First-principles data

Within r2SCAN, Tl₃NbO₄ (Imm2) (under 2 GPa) is found to have a cell volume per atom of 20.0 Å3/atom.
Within LDA, AuNbF6 (Fm-3m) (remark: doubtful) is found to have a me* of 4.15 m_e.
Ge₂SSe₃ (P1̄) was studied in MS1, where its DOS within ~0.4 eV of EF equals 0.278 states/eV per atom.
Within PBEsol, alpha-NaFeO2-type SrHfN₂ (under biaxial strain of -2% in the (0001) plane) is found to have a strain energy of 14.52 meV/atom and a mean in-plane normal stress in the tension-positive convention of -8.346 GPa.
Within r2SCAN, SnSSe (I4₁md) (+1% strain applied along the [110] axis) is found to have a mean ε_trans of -0.301 %.
Te (tellurium) (Pm3̄m) (under 3 GPa) was studied in MS-PBEl, where its DOS within ~0.2 eV of EF equals 0.521 states/eV per atom, its average Fermi velocity equals 16.62 10⁵ m/s, its orientationally averaged unscreened plasma frequency equals 11.29 eV and its bulk resistivity × MFP, directional mean equals 6.448 10⁻¹⁶ Ω m².
Within HSE06, ScZnAg₂ (P4mm) is found to have a cell volume per atom of 18.2 Å3/atom.
Within HSE06, HgZn₄Te₅ (R3m) (under 1.5 GPa) (remark: without LO-TO splitting) is found to have an ω_max(Γ) of 202 1/cm.
Within WC, NbWV₄ (F4̄3m) (constrained to the MnWV₄ lattice) is found to have a calculated electronic band gap of 0.00 eV.
CaCu2Zn3 (P6/mmm) was studied in PBEsol, where its lowest optical phonon frequency at Γ (imaginary shown as negative) equals 93.32 1/cm, its phonon resistivity ρph perpendicular to c at room temperature equals 10.95 micro-ohm cm, its 300 K lattice-scattering resistivity along c equals 6.478 micro-ohm cm, its electron-phonon coupling parameter equals 0.340 and its electronic MFP λe (T = 300 K) equals 12.19 nm.
MgLaCu₂Zn₂ (P3̄m1) (constrained to the MgLaAu₂Zn₂ lattice) was studied in r2SCAN, where its DOS within ~0.2 eV of EF equals 0.678 states/eV per atom.
sphalerite (zinc monosulfide) (under biaxial strain of +1% in the (111) plane) was studied in ωB97X, where its calculated minimum direct band gap equals 7.888 eV. When unstrained ZnS (sphalerite, F-43m) is measured, the band gap is 3.6 eV (at Γ).
NbWSiC₃ (P3m1) (under biaxial strain of -0.8% in the (101̄0) plane) was studied in PBEsol, where its cell volume per atom equals 12.1 Å3/atom.
Within LDA, MgTiGa2 (P4/mmm) (+0.8% uniaxial strain along [001]) is found to have a DOS within ~0.2 eV of EF of 0.385 states/eV per atom, an average Fermi velocity of 5.183 10⁵ m/s, a strain energy of 0.547 meV/atom and a uniaxial stress (tension positive) of 1.273 GPa.
Zn₂HfO₄ (Imma) was studied in WC, where its calculated minimum direct band gap equals 2.509 eV.
Within PBEsol, KNbTe2 (P-6m2) is found to have a compression modulus of 48 GPa.
Within PBEsol, scheelite-type CaMoO4 (I41/a) is found to have a second-order elastic constant C44 of 32.89 GPa, a νH of 0.307, a longitudinal sound velocity vl (polycrystalline) of 5.497 km s⁻¹, a shear sound speed (polycrystalline) of 2.903 km s⁻¹ and a Debye temperature (elastic) of 413.1 K. Experimentally, it has a C44 of 36.9 GPa (tetragonal 4/m, single crystal), a Poisson's ratio of 0.286 (tetragonal, single crystal, 298 K, Hill average of single-crystal constants, adiabatic, ultrasonic pulse), a longitudinal speed of sound of 5.601 km/s (tetragonal, single crystal, 298 K, Hill average of single-crystal constants, adiabatic, ultrasonic pulse), a transverse speed of sound of 3.066 km/s (tetragonal, single crystal, 298 K, Hill average of single-crystal constants, adiabatic, ultrasonic pulse) and a Debye temperature of 432.8 K (298 K, from elastic constants, Hill average from single-crystal elastic constants, ultrasonic pulse).
YHSe₂ (Pmn2₁) was studied in vdW-DF3-opt1, where its compression modulus equals 28 GPa.
InGa₅As₅Sb (P3m1) was studied in HSE06 (remark: doubtful: the gap is so narrow that the bands may be inverted), where its me* equals 0.04 m_e.
Nb₂Mn₃Ge (R3̄m) was studied in MACE-MPA-0 (machine-learned potential), where its E_form equals -0.29 eV atom⁻¹.
BeCdHgTe₃ (Cm) was studied in HSE06, where its calculated minimum direct band gap equals 1.479 eV.
Within r2SCAN, Y2AlSi2 (Immm) is found to have a cell volume per atom of 20.4 Å3/atom. When it is measured, the volume is 20.17 Å³/atom (diffraction).
Within PET-OMat-S (machine-learned potential), VGeO₄ (I4̄) (remark: without LO-TO splitting) is found to have an ω_max(Γ) of 871 1/cm.
Zr₃Sc₃Ru₂Au₄ (I4/mmm) was studied in HISS, where its calculated electronic band gap equals 0.00 eV.
In2Al3As2Sb3 (Imm2) was studied in PET-MAD-S 1.6 (machine-learned potential), where its cell volume per atom equals 28.9 Å3/atom.
SiC (carborundum) (Imm2) (under biaxial strain of +0.8% in the (100) plane) was studied in LC-ωPBE, where its calculated minimum direct band gap equals 7.783 eV. Experimentally, unstrained SiC (3C, F-43m) has a smallest direct gap of 6.0 eV (298 K).
Within r2SCAN, MgCdPd₃Si (R3m) (+1.6% strain applied along the [11̄00] axis) is found to have a lowest optical phonon frequency at Γ (imaginary shown as negative) of -44.66 1/cm.
SnCd4Se5 (I-4) (+1% biaxial strain in the (001) plane) was studied in SG4, where its cell volume per atom equals 30.0 Å3/atom.
MnPd₂In (Fm3̄m) (under biaxial strain of +1.5% in the (001) plane) was studied in PBEsol, where its total magnetic moment per atom equals 1.05 μB per atom.
VIrSi (F4̄3m) was studied in r2SCAN, where its unit-cell parameter a equals 5.717 Å, its density equals 9.643 g/cc and its average nearest-neighbor distance ⟨dNN⟩ equals 2.475 Å.
Within HSE06, Hf₃ZrN₃ (R3m) is found to have a DOS within ~0.2 eV of EF of 0.439 states/eV per atom.
Within PBEsol+U, BaCo2Ge2 (I4/mmm) is found to have a DOS within ~0.2 eV of EF of 0.404 states/eV per atom.